Simulation summary

AlCu in P4/mmm, under biaxial strain of +2.25% in the (001) plane, other dimensions fixed
functional: MACE-MPA-0 (machine-learned potential)
lowest optical-branch frequency at the BZ center (negative for an imaginary mode): 164.6 1/cm

KCaZrNbO6 in F-43m
functional: SevenNet-l3i5 (machine-learned potential)
lowest optical-branch frequency at the BZ center (negative for an imaginary mode): -171.7 1/cm

MnFe4Pt2Ni3 in Pm
functional: MACE-MPA-0 (machine-learned potential)
lowest optical-branch frequency at the BZ center (negative for an imaginary mode): 77.69 1/cm

CuAu-ordered Ga2PAs, (001) plane strained biaxially by +1%
functional: GGA-PBE
lowest optical-branch frequency at the BZ center (negative for an imaginary mode): 90.15 1/cm

Pt2MgCoO4 in P2/m
functional: MACE-MPA-0 (machine-learned potential)
lowest optical-branch frequency at the BZ center (negative for an imaginary mode): 68.10 1/cm

CGeSi14 in P-42m
functional: GFN1-xTB (tight binding)
lowest optical-branch frequency at the BZ center (negative for an imaginary mode): 93.68 1/cm

ScAlPAs in Pmn21
functional: PET-OMat-S (machine-learned potential)
lowest optical-branch frequency at the BZ center (negative for an imaginary mode): 52.38 1/cm

potassium iodide in P63/mmc, at 1 GPa
functional: GGA-PBE
lowest optical-branch frequency at the BZ center (negative for an imaginary mode): 52.10 1/cm
relative permittivity εr (electronic contribution, averaged over directions): 2.916
expt.: KI (Fm-3m) at ambient pressure: electronic permittivity = 2.7

Pb2SnCd2S5 in R3m
functional: PET-MAD-S 1.6 (machine-learned potential)
lowest optical-branch frequency at the BZ center (negative for an imaginary mode): 33.56 1/cm

tantalum oxide tribromide in C2/m
functional: rVV10
lowest optical-branch frequency at the BZ center (negative for an imaginary mode): 30.58 1/cm

AgAlO2 in P63/mmc
functional: GGA-PBEsol
lowest optical-branch frequency at the BZ center (negative for an imaginary mode): 48.63 1/cm
relative permittivity εr (electronic contribution, averaged over directions): 5.947
zero-frequency electronic refractive index (directional average): 2.438
Δn (ne − no): -0.170

diantimony tritelluride in R-3m, (0001) plane strained biaxially by +1%
functional: PBE+D3(BJ)
lowest optical-branch frequency at the BZ center (negative for an imaginary mode): 52.19 1/cm

hexagonal diamond Sn in P63/mmc, -2% biaxial strain in the (11-20) plane
functional: PET-OMat-S (machine-learned potential)
lowest optical-branch frequency at the BZ center (negative for an imaginary mode): 25.88 1/cm

PtNi3Sn4 in R3m
functional: PET-OMat-S (machine-learned potential)
lowest optical-branch frequency at the BZ center (negative for an imaginary mode): -78.99 1/cm

La2ScAlO6 in I4/m
functional: MACE-MPA-0 (machine-learned potential)
lowest optical-branch frequency at the BZ center (negative for an imaginary mode): -121.0 1/cm

Li2PtGa in F-43m
functional: optB88-vdW
lowest optical-branch frequency at the BZ center (negative for an imaginary mode): 139.1 1/cm

lutetium orthotantalate in P21/c
functional: SevenNet-0 (machine-learned potential)
lowest optical-branch frequency at the BZ center (negative for an imaginary mode): 45.51 1/cm

WMoTe4, two-dimensional structure
functional: Stillinger-Weber (force field)
lowest optical-branch frequency at the BZ center (negative for an imaginary mode): 87.84 1/cm

L10 iron platinum, (001) plane strained biaxially by +0.8%
functional: GGA-PBE
lowest optical-branch frequency at the BZ center (negative for an imaginary mode): 155.9 1/cm

PbSe, sheet, +0.5% uniaxial strain in its plane, at right angles to a shortest lattice vector
functional: PET-OMat-S (machine-learned potential)
lowest optical-branch frequency at the BZ center (negative for an imaginary mode): 25.19 1/cm

matlockite-type calcium hydride bromide, under biaxial strain of +2% in the (001) plane, other dimensions fixed
functional: r2SCAN+D3(BJ)
lowest optical-branch frequency at the BZ center (negative for an imaginary mode): 78.96 1/cm

In3GaAl2As6 in P3m1
functional: PET-OMAD-S (machine-learned potential)
lowest optical-branch frequency at the BZ center (negative for an imaginary mode): 29.88 1/cm

A15 trivanadium silicide in Pm-3n, under biaxial strain of +1% in the (111) plane, other dimensions fixed
functional: GGA-PBEsol
lowest optical-branch frequency at the BZ center (negative for an imaginary mode): 96.19 1/cm

plumbous chloride, two-dimensional structure, strained +1.5% along both in-plane axes
functional: PET-OMat-S (machine-learned potential)
lowest optical-branch frequency at the BZ center (negative for an imaginary mode): 64.72 1/cm

RuCoNi2Al4 in Pmmm
functional: PET-OMat-S (machine-learned potential)
lowest optical-branch frequency at the BZ center (negative for an imaginary mode): 153.9 1/cm

hcp palladium, (10-10) plane strained biaxially by +1%
functional: GGA-PBEsol
lowest optical-branch frequency at the BZ center (negative for an imaginary mode): 61.29 1/cm

SbTaBr8 in P2/m
functional: SevenNet-0+D3(BJ) (machine-learned potential)
lowest optical-branch frequency at the BZ center (negative for an imaginary mode): -25.45 1/cm

Ba2PbTiO6 in Fm-3m
functional: GGA-PBEsol
lowest optical-branch frequency at the BZ center (negative for an imaginary mode): 49.48 1/cm
relative permittivity εr (electronic contribution, averaged over directions): 6.140
zero-frequency electronic refractive index (directional average): 2.478
Δn (ne − no): 0.000

SnGe2SiO8 in C2/m
functional: MACE-MPA-0 (machine-learned potential)
lowest optical-branch frequency at the BZ center (negative for an imaginary mode): 149.0 1/cm

CuAu-I-type platinum manganese
functional: PET-OMat-S (machine-learned potential)
remark: not the ground state
lowest optical-branch frequency at the BZ center (negative for an imaginary mode): 165.4 1/cm

WMo3S8 in P-6m2
functional: rVV10
lowest optical-branch frequency at the BZ center (negative for an imaginary mode): 18.48 1/cm

ZnSiO3 in Imm2
functional: rigid-ion Morse (force field)
lowest optical-branch frequency at the BZ center (negative for an imaginary mode): -25.73 1/cm